Computed values

At the HSE12s level, CaF2 [Fm-3m] (-2.25% uniaxial strain along [111], other dimensions held) shows a theoretical VBM–CBM gap of 10.08 eV. In experiments on unstrained CaF2 (Fm-3m), the band gap is 12.0 eV.